Calculated properties

Task: estimate the optPBE-vdW result for Ti3Zn2Cd in Cmmm (remark: doubtful).
Answer: cell volume per atom 16.8 Å^3/atom

Task: estimate the r²SCAN result for SnSi6C in No. 156 (at 15 GPa).
Answer: cell volume per atom 16.9 Å^3/atom

Task: estimate the AM05 result for Ru3Ni2 in No. 65.
Answer: average DOS within approximately ±0.2 eV of the Fermi level 1.307 states/eV per atom

Q: What does AM05 give for BeO2 in Pa-3 (+2% biaxial strain in the (001) plane) (remark: without LO-TO splitting)?
A: The maximum zone-center phonon frequency (no LO-TO splitting) is 936 cm^-1.

Q: What does PET-OMat-S (machine-learned potential) give for BaCaZnTe3 in No. 63?
A: The cell volume per atom is 34.3 Å^3/atom.

Task: estimate the r²SCAN result for MgAgCl3 in R-3 (+3% biaxial strain in the (0001) plane) (remark: without LO-TO splitting).
Answer: maximum zone-center phonon frequency (no LO-TO splitting) 280 cm^-1

Task: estimate the PET-MAD-S 1.6 (machine-learned potential) result for MgRu2ZnGa2 in No. 164 (remark: without LO-TO splitting).
Answer: maximum zone-center phonon frequency (no LO-TO splitting) 333 cm^-1

Task: estimate the r²SCAN result for HgZn2Te3 in No. 44.
Answer: mh* (harmonic average over directions) 0.169 m0

Task: estimate the HSE result for RuB (ruthenium monoboride) in No. 71 (remark: doubtful: it includes the strain energy of another functional's geometry).
Answer: energy difference ΔE with respect to the P-6m2 phase 26.75 meV per atom

Task: estimate the HSEsol result for NiS (nickel(II) sulfide) in No. 166.
Answer: calculated band-gap energy 0.00 eV
As measured, NiS (hexagonal NiAs-type, low-temperature phase, P63/mmc) has a band gap of 0.15 eV (single crystal, optical reflectivity).

Task: estimate the PET-OMAD-S (machine-learned potential) result for Ga5Al2P3Sb4 in No. 160 (+1.5% biaxial strain in the (0001) plane) (remark: without LO-TO splitting).
Answer: maximum zone-center phonon frequency (no LO-TO splitting) 419 cm^-1

Q: What does GGA-PBEsol give for LaNaOSe in No. 129?
A: The ε(0) is 18.2.

Task: estimate the r²SCAN result for La3In2 in No. 71.
Answer: a-axis lattice constant 5.328 Å, lattice constant b 7.440 Å, c 8.125 Å, crystallographic density Dx 6.665 g/cm3 and mean NN distance 3.135 Å

Q: What does r²SCAN give for cubic aluminum phosphide (+1.2% uniaxial strain along [111])?
A: The lowest optical-branch frequency at the BZ center (negative for an imaginary mode) is 432.4 cm^-1, the one-third of the trace of the high-frequency dielectric tensor is 7.335, the orientationally averaged refractive index in the long-wavelength limit is 2.708 and the extraordinary minus ordinary refractive index is 0.016.
When unstrained AlP (F-43m) is measured, the electronic permittivity is 7.54 and the refractive index is 2.97 (at the band-gap photon energy).

Q: What does GGA-PBEsol give for Li2TlPBr6 in No. 148?
A: The electron effective mass is 0.57 m0.

Task: estimate the SevenNet-0 (machine-learned potential) result for Tl2SiSe3 in P-1 (-0.8% biaxial strain in the (001) plane).
Answer: cell volume per atom 32.6 Å^3/atom

Q: What does MACE-MPA-0 (machine-learned potential) give for HfVAl2 in No. 123 (remark: without LO-TO splitting)?
A: The maximum zone-center phonon frequency (no LO-TO splitting) is 307 cm^-1.

Q: What does optB86b-vdW give for HfMoB4 in No. 71?
A: The average DOS within approximately ±0.2 eV of the Fermi level is 0.268 states/eV per atom.

Task: estimate the PET-OMAD-S (machine-learned potential) result for BeZn2STe2 in P63mc.
Answer: Hill shear modulus 29.95 GPa, VRH Young's modulus 76.72 GPa, elastic stiffness constant C11 97.72 GPa, elastic stiffness constant C12 38.67 GPa, elastic stiffness constant C13 31.58 GPa and elastic stiffness constant C33 127.7 GPa

Q: What does HSE06+D3(BJ) give for MgV2O2F8 in No. 12?
A: The Hill shear modulus is 11.56 GPa, the VRH Young's modulus is 29.92 GPa and the isotropic Poisson ratio (VRH) is 0.295.

Q: What does HSE give for Sr2Cu3Ge in No. 166 (on the lattice of Sr2Pd3Ge)?
A: The average DOS within approximately ±0.2 eV of the Fermi level is 0.376 states/eV per atom.

Q: What does DFT-LDA give for In3GaP4 in P-4m2?
A: The lowest optical-branch frequency at the BZ center (negative for an imaginary mode) is 57.95 cm^-1.

Task: estimate the optB88-vdW result for TaNi in P4/mmm.
Answer: E_form -0.17 eV/atom

Q: What does optB86b-vdW give for Sn3SiGe4 in Cm (at 0.5 GPa)?
A: The average DOS within approximately ±0.2 eV of the Fermi level is 0.106 states/eV per atom.